| crystal | space group | case | method | remark | result | experiment |
|---|---|---|---|---|---|---|
| trigonal ordered In0.25Ga0.75Se0.5S0.5 | P3m1 | - | LDA+SOC | - | hole mass (harmonic mean over directions) 0.226 m_e | - |
| monoclinic MoCrB8 | C2/m | - | RPBE | doubtful: it includes the strain energy of another functional's geometry | formation energy -0.20 eV per atom | - |
| Zn5S4Te | I-4m2 | +0.5% biaxial strain in the (001) plane | GGA-PBEsol | - | lattice constant a 3.924 Å; lattice constant c 27.15 Å; density 4.630 g/cm³; mean distance to the nearest neighbour 2.366 Å; shortest distance from Te to its first shell of neighbours 2.568 Å; longest distance from Te to its first shell of neighbours 2.568 Å | - |
| orthorhombic Ta2CN | Pmma | - | PET-OMAD-S (machine-learned potential) | - | volume 10.8 Å³ per atom | - |
| wurtzite CdTe | P63mc | started as wurtzite | GGA-PBEsol | - | shear modulus (Hill average) 13.80 GPa; Young's modulus (Hill average) 37.31 GPa; elastic constant C11 61.01 GPa; elastic constant C12 34.98 GPa; elastic constant C13 28.31 GPa | CdTe (F-43m): shear modulus 14.2 GPa, Young's modulus 37.3 GPa |
| trigonal ZrRbCsF6 | P-3m1 | uniaxially strained by +0.75% along [1-100] | MACE-MPA-0 (machine-learned potential) | - | energy relative to the unstrained cell 0.078 meV/atom; uniaxial stress, positive in tension 0.159 GPa | - |
| cubic ordered Al0.75Ga0.25As | P-43m | - | SevenNet-l3i5 (machine-learned potential) | - | volume 23.7 Å³ per atom | - |
| rutile niobium(IV) oxide | - | - | r²SCAN | - | formation energy -2.74 eV per atom | formation enthalpy -797 kJ/mol (rutile type) |
| rhombohedral LiSbS3 | R3c | - | GGA-PBE | - | hole mass (harmonic mean over directions) 0.820 m_e; shear modulus (Hill average) 25.02 GPa; Young's modulus (Hill average) 63.11 GPa; elastic constant C11 75.36 GPa; elastic constant C12 25.76 GPa | - |
| monoclinic Si5Ge7 | Cm | pressure: 3 GPa | GGA-PBEsol | - | longest distance from Si to its first shell of neighbours 2.389 Å; change in volume -3.409 % | - |
| orthorhombic NiSrBaF6 | Aea2 | - | PBE+U | - | formation energy -3.45 eV per atom | - |
| hexagonal ordered GaSe0.5S0.5 | P-6m2 | - | r2SCAN+rVV10 | - | lattice constant a 3.667 Å; lattice constant c 15.81 Å; density 4.519 g/cm³; mean distance to the nearest neighbour 2.393 Å; shortest distance from Ga to its first shell of neighbours 2.355 Å; longest distance from Ga to its first shell of neighbours 2.437 Å | - |
| rock-salt LiCl | Fm-3m | - | SevenNet-0 (machine-learned potential) | - | volume 16.9 Å³ per atom | volume 17.00 Å³/atom (diffraction) |
| In6PAs5 | P3m1 | -1.2% biaxial strain in the (0001) plane | PET-OMAD-S (machine-learned potential) | without LO-TO splitting | highest zone-center phonon frequency 315 cm⁻¹ | - |
| tetragonal Ru2NbTi | P4/mmm | - | GGA-PBE | - | volume 15.4 Å³ per atom | - |
| hexagonal GaN (gallium mononitride) | P6_3/mmc | - | RPBE | - | lowest optical phonon at the zone centre (negative if imaginary) -52.59 cm⁻¹ | - |